Task: estimate the PET-OMat-S (machine-learned potential) result for NaGdSe2 (R-3m) (-1.6% biaxial strain in the (0001) plane).
Answer: wavenumber of the lowest-lying optical phonon at the Brillouin zone centre (negative if imaginary) 105.2 1/cm

Task: estimate the HISS+SOC result for the La-Ag-Al compound LaAg3Al2 (Cmmm).
Answer: average volume per atom 20.3 Å^3/atom
In experiments on LaAg3Al2 (P6/mmm), the volume is 20.21 Å³/atom (diffraction).

Task: estimate the MACE-MPA-0+D3(BJ) (machine-learned potential) result for In2Ga3P3As2 (R3m) (+0.5% biaxial strain in the (11-20) plane).
Answer: average volume per atom 23.7 Å^3/atom

Task: estimate the PET-OMat-S (machine-learned potential) result for SrBi2O6 (strontium bismuth oxide) (P-31m).
Answer: mean κ_lat (T = 300 K) 4.573 W/m·K, in-plane (⊥ c) lattice thermal conductivity at 300 K 5.447 W/m·K, c-axis lattice thermal conductivity at 300 K 2.825 W/m·K and direction-averaged lattice contribution to the thermal conductivity at 300 K with every element isotopically pure 4.580 W/m·K

Q: What does GGA-PBEsol give for KNa4I5 (R-3m) (remark: without LO-TO splitting)?
A: The ω_max(Γ) is 167 1/cm.

Q: What does PBE0 give for Sc3AlN4 (scandium aluminum nitride) (Pm-3m) (under 20 GPa)?
A: The calculated minimum direct band gap is 1.956 eV.

Task: estimate the PET-MAD-S 1.6 (machine-learned potential) result for In2Al4N3As3 (P3m1).
Answer: formation energy -0.41 eV/atom

Q: What does HSE give for FeOsRhGe (iron osmium rhodium germanide) (F-43m)?
A: The formation energy is -0.33 eV/atom.

Task: estimate the SevenNet-0 (machine-learned potential) result for TaAsO (P21/c).
Answer: average volume per atom 15.8 Å^3/atom

Q: What does GGA-PBEsol give for Mg5TeSe4 (Immm)?
A: The hole effective mass (harmonic mean over directions) is 0.423 mₑ, the G_VRH is 40.93 GPa, the isotropic Young's modulus in the Voigt–Reuss–Hill (VRH) scheme is 100.3 GPa, the ν_VRH is 0.225 and the isotropic aggregate VP is 5.123 km/s.

Task: estimate the r²SCAN result for BaSrIrNiO6 (F-43m).
Answer: formation energy -1.91 eV/atom

Task: estimate the SCAN result for PbNbNO2 (I4cm) (remark: doubtful).
Answer: me* 0.68 mₑ